Compound, Symmetry, System, Theory, Volume [Å³ per atom], experimental value
BeMgLa2O5, No. 74, -, DFT-r2SCAN, 12.0, -
Ca8Zr7TiF48, Fm-3m, -, PBE0, 19.3, -
NaFe2O4, Cm, -, DFT-r2SCAN, 11.3, -
ZnErF5, No. 11, -, DFT-r2SCAN, 12.8, -
KBaAs, P63/mmc, -, optB86b-vdW, 32.5, -
Ra3SiO5, No. 140, -, DFT-r2SCAN, 18.1, -
corundum-type Tm2S3, -, -, DFT-HSE06, 24.2, volume 24.11 Å³/atom (diffraction)
Ru3VRb2As4, No. 132, -, r²SCAN+rVV10, 22.7, -
Na2TlAu3Te3, R-3c, no spin, r²SCAN+rVV10, 27.2, -
SBr4, No. 217, -, r²SCAN+rVV10, 29.4, -
K2Yb2Sb2F, I4/mmm, -, DFT-r2SCAN, 30.8, -
LaTlOSe, No. 129, -, DFT-r2SCAN, 24.6, -
OsTa3, No. 223, -, DFT-r2SCAN, 17.0, -
Zr2YLiO6, No. 31, -, DFT-r2SCAN, 12.9, -
YLuLi2F8, No. 82, -, DFT-HSE06, 11.8, -
CuZn2GaSe4, I-4, -, r²SCAN+rVV10, 22.0, -